Simulation summary

* Ga2Al3P2As3 [Imm2], -3% biaxial strain in the (100) plane: HSE06@PBE calculated energy band gap 1.6 eV
* tetragonal WMo5 [P4/mmm, #123], -0.8% axial strain in the [001] direction: DFT (PBE) calculated energy band gap 0.0 eV
* trigonal ZnIn6GeN8 [P3m1, #156]: HSEsol calculated energy band gap 0.6 eV
* double perovskite La2CrFeO6 [R-3, #148], +3% axial strain in the [1-100] direction: DFT (PBEsol) calculated energy band gap 0.3 eV
* Ti2TaVS8 [Cmm2], +1.5% biaxial strain in the (100) plane: HSE06 hybrid DFT calculated energy band gap 0.0 eV
* CaCl2, two-dimensional (2D) nanosheet, -3% in-plane uniaxial strain perpendicular to the shortest lattice vector: DFT (PBEsol) calculated energy band gap 5.7 eV
* rhombohedral ordered AlP0.5As0.5 [R3m, #160], (0001) in-plane biaxial strain of +4.5%: GW (G0W0@PBE) calculated energy band gap 1.8 eV
* tetragonal Ba2PbO4 [I4/mmm, #139], at the lattice parameters of Ba2HfO4: PW91 calculated energy band gap 1.2 eV [observed: unstrained Ba2PbO4 (tetragonal, I4/mmm): band gap 1.7 eV (powder)]